{"formula": "Cu₂TiSe₂Te", "sg": "No. 44", "case": "+3% biaxial strain in the (001) plane", "xc": "DFT (PBEsol)", "volume [Å³/atom]": 23.1}
{"formula": "Ir₂Ge₃", "sg": "No. 15", "xc": "DFT (PBEsol)", "volume [Å³/atom]": 17.4}
{"formula": "B11 TiAu", "case": "+1.6% uniaxial strain along [001]", "xc": "r²SCAN-L", "volume [Å³/atom]": 17.1, "experiment": "unstrained TiAu (Pm-3m): volume 17.23 Å³/atom (diffraction)"}
{"formula": "NaFeClBr₃", "sg": "No. 1", "xc": "DFT (PBEsol)", "volume [Å³/atom]": 34.1}
{"formula": "TiCo₃Pt₅", "sg": "No. 44", "xc": "SevenNet-l3i5 (machine-learned potential)", "volume [Å³/atom]": 14.1}
{"formula": "delafossite CuAlO₂", "sg": "No. 166", "case": "-1% uniaxial strain along [0001]", "xc": "LAK", "volume [Å³/atom]": 10.1, "experiment": "unstrained CuAlO2 (R-3m): volume 10.04 Å³/atom (diffraction)"}
{"formula": "ordered PbTe₀.₂Se₀.₈", "sg": "No. 12", "case": "at 3 GPa", "xc": "SOGGA", "volume [Å³/atom]": 27.5}
{"formula": "HP1-SiS₂", "sg": "No. 14", "case": "-3.6% uniaxial strain along [001]", "xc": "vdW-DF-C09", "volume [Å³/atom]": 21.8, "experiment": "unstrained SiS2 (I-42d): volume 21.34 Å³/atom (diffraction)"}
{"formula": "TaPt₂Al₂Ge", "sg": "No. 139", "xc": "HISS+SOC", "volume [Å³/atom]": 15.0}
{"formula": "ordered Hf₀.₅Ti₂.₅C₂", "sg": "No. 156", "case": "at 4 GPa", "xc": "DFT (PBEsol)", "volume [Å³/atom]": 12.2}
{"formula": "B3 MgTe", "case": "at 4.5 GPa", "xc": "DFT (r2SCAN)", "volume [Å³/atom]": 30.6, "experiment": "MgTe (P63mc) at ambient pressure: volume 32.42 Å³/atom (diffraction)"}
{"formula": "ZnSeO₄", "sg": "No. 88", "case": "+0.75% uniaxial strain along [100]", "xc": "rev-vdW-DF2", "volume [Å³/atom]": 12.2}